Simulation summary

YHBr2 (space group P6_3/mmc, No. 194), +1.2% biaxial strain in the (0001) plane
functional: PET-MAD-S 1.6+D3(BJ) (machine-learned potential)
energy relative to the unstrained structure: 2.515 meV atom⁻¹
mean in-plane stress σ∥ (positive = tensile): 1.493 GPa

ZnAu2SiS2Se2 (space group C2, No. 5)
functional: MACE-MPA-0 (machine-learned potential)
heat of formation: -0.30 eV atom⁻¹

Ir4In4AlB (space group C2/m)
functional: r²SCAN
frequency of the lowest Γ-point optical mode (negative values denote imaginary frequencies): 77.00 1/cm

WNbVC3 (space group I4mm, No. 107), +1% uniaxial strain along [100]
functional: r2SCAN+SOC
calculated VBM–CBM gap: 0.00 eV

CdB2O4 (space group Cccm, No. 66)
functional: HSE06
frequency of the lowest Γ-point optical mode (negative values denote imaginary frequencies): 36.33 1/cm

Zn3Pb2SiP6 (space group C2)
functional: r²SCAN
average of the 4 shortest interatomic distances from the Pb site: 2.610 Å

HfCu2P2 (space group P-3m1, No. 164), at 2 GPa
functional: r²SCAN
DOS near EF (about ±0.2 eV): 0.106 states/eV per atom

PtTi3B4 (space group Pmmm, No. 47)
functional: optPBE-vdW
mean atomic volume: 10.5 Å³ per atom

CuGaSn2O6 (space group R3)
functional: SevenNet-l3i5 (machine-learned potential)
frequency of the lowest Γ-point optical mode (negative values denote imaginary frequencies): 81.63 1/cm

Hf3C2F (space group P-3m1, No. 164)
functional: PBEsol
mean atomic volume: 13.0 Å³ per atom

Ba2ZrTiN4 (space group P4mm), -1.2% biaxial strain in the (001) plane
functional: MACE-MPA-0 (machine-learned potential)
remark: without LO-TO splitting
maximum zone-center phonon frequency (no LO-TO splitting): 710 1/cm

fergusonite NbLaO4, +2.4% biaxial strain in the (001) plane, other dimensions held
functional: r²SCAN
mean nearest-neighbour distance: 1.982 Å
shortest Nb–X distance (X in the first shell): 1.860 Å
maximum first-shell Nb–neighbour separation r_max: 1.891 Å

Cu2InO4 (space group I41/a)
functional: PBEsol
DOS near EF (about ±0.4 eV): 0.463 states/eV per atom
degree of spin polarisation around EF: 9.24 %
max. atomic spin moment ms: 0.088 Bohr magnetons

AlCu2Mo (space group P4mm, No. 99)
functional: MACE-MPA-0 (machine-learned potential)
C44: 94.45 GPa
ν (Hill average): 0.364
polycrystalline longitudinal sound velocity: 5.540 km s⁻¹
polycrystalline transverse sound velocity: 2.562 km s⁻¹
ΘD (elastic): 361.5 K

Sr4AsSe2I (space group P2/m, No. 10)
functional: HSE06
mean nearest-neighbour (NN) distance of strontium for a coordination number of 6: 3.213 Å

CaF2-type NiSi2, +3% uniaxial strain along [110]
functional: GFN1-xTB (tight binding)
frequency of the lowest Γ-point optical mode (negative values denote imaginary frequencies): 136.3 1/cm

TiZr3 (space group Pm-3m, No. 221)
functional: PBEsol
volumetric mass density: 6.396 g/cm3
mean nearest-neighbour distance: 3.090 Å
cell parameter a: 4.370 Å
mean nearest-neighbour (NN) distance of zirconium for a coordination number of 12: 3.090 Å
mean nearest-neighbour (NN) distance of titanium for a coordination number of 12: 3.090 Å

B5N4P (space group I-4, No. 82), +2.4% uniaxial strain along [001]
functional: GFN1-xTB (tight binding)
mean atomic volume: 7.1 Å³ per atom

Mn2GeSiAs4 (space group I-4, No. 82)
functional: BEEF-vdW
remark: not the ground state
heat of formation: 0.01 eV atom⁻¹

GaAcF6 (space group R-3m, No. 166), at 8 GPa
functional: PBEsol
static dielectric constant: 10.6

BeSrPH (space group P3m1, No. 156)
functional: HSE06
remark: without LO-TO splitting
maximum zone-center phonon frequency (no LO-TO splitting): 1470 1/cm

Ga2CS (space group I-42d, No. 122), -2.4% biaxial strain in the (100) plane
functional: r²SCAN
frequency of the lowest Γ-point optical mode (negative values denote imaginary frequencies): 117.2 1/cm
average ε∞: 7.213
static refractive index n(0) averaged over directions: 2.686

ZnCu2SiS4 (space group Pc, No. 7)
functional: HSE06
mean atomic volume: 18.4 Å³ per atom
expt.: ZnCu2SiS4 (Pmn21): volume 18.26 Å³/atom (296 K, diffraction)

Au4SrBa (space group P6/mmm, No. 191)
functional: PET-OMat-S (machine-learned potential)
compression modulus: 46 GPa